orthorhombic Ta$_2$Si$_3$Te [Cmcm] | r2SCAN+rVV10 | magnetic moment per atom 0.00 μB/atom
monoclinic AuRbSeO$_4$ [P2$_1$/m] | r2SCAN+rVV10 | magnetic moment per atom 0.00 μB/atom
tetragonal Mn$_4$AgO$_8$ [I4/m] | r2SCAN | magnetic moment per atom 0.00 μB/atom
monoclinic Mn$_4$Ni$_3$F$_{14}$ [C2/m] | r2SCAN+U | magnetic moment per atom 0.67 μB/atom
monoclinic Cr$_7$In$_2$Fe$_2$S$_{16}$ [Pm] | r2SCAN | magnetic moment per atom 0.44 μB/atom
orthorhombic NiRb$_2$Sb$_2$ [Cmcm] | r2SCAN+rVV10 | magnetic moment per atom 0.00 μB/atom
orthorhombic MnLuCsTe$_3$ [Cmcm] | r2SCAN | magnetic moment per atom 0.00 μB/atom
orthorhombic ZnTl$_2$Br$_4$ [Ibam] | r2SCAN+rVV10 | magnetic moment per atom 0.00 μB/atom
monoclinic Sn$_2$Cs$_4$S$_5$ [Cm] | r2SCAN | magnetic moment per atom 0.00 μB/atom
orthorhombic MoO$_2$H [Cmc2$_1$] | r2SCAN+U | magnetic moment per atom 0.00 μB/atom
Cs2RbGdCl6 [P21/c] | r2SCAN+rVV10 (remark: the magnetic order is undecided) | magnetic moment per atom 0.70 μB/atom
hexagonal AlCrTiC [P$\bar{6}$m2] | r2SCAN | magnetic moment per atom 0.00 μB/atom
cubic W$_2$HgCl$_6$ [Fm$\bar{3}$m] | r2SCAN+rVV10 | magnetic moment per atom 0.00 μB/atom
orthorhombic PdCuKO$_2$ [Imma] | r2SCAN | magnetic moment per atom 0.00 μB/atom
orthorhombic CdMg$_3$Ba$_2$Sb$_4$ [C222] | r2SCAN+rVV10 | magnetic moment per atom 0.00 μB/atom
orthorhombic MnCl$_2$ [Pnnm] | r2SCAN+U | magnetic moment per atom 0.00 μB/atom
monoclinic Ti$_2$ThN$_4$ [P2$_1$] | r2SCAN | magnetic moment per atom 0.00 μB/atom
Pa2Cu3Al [P63/mmc] | r2SCAN | magnetic moment per atom 0.33 μB/atom
cubic CoFeMnGe [F$\bar{4}$3m] | PBE | magnetic moment per atom 1.00 μB/atom; vs measured: saturation moment per atom 1.052 μB (5 K, SQUID magnetometry)
tetragonal Pt$_5$CuO$_8$ [P$\bar{4}$m2] | PBEsol | magnetic moment per atom 0.00 μB/atom
NaMnCl3 [R-3] | r2SCAN | magnetic moment per atom 0.00 μB/atom
hexagonal Be$_5$O$_2$N$_2$ [P6$_3$/mmc] | PBE | magnetic moment per atom 0.00 μB/atom
Ca2HfO4 [P21/c] | r2SCAN+rVV10 | magnetic moment per atom 0.00 μB/atom
cubic Ru$_2$TmSb [Fm$\bar{3}$m] | r2SCAN (remark: 4f moments left out) | magnetic moment per atom 0.00 μB/atom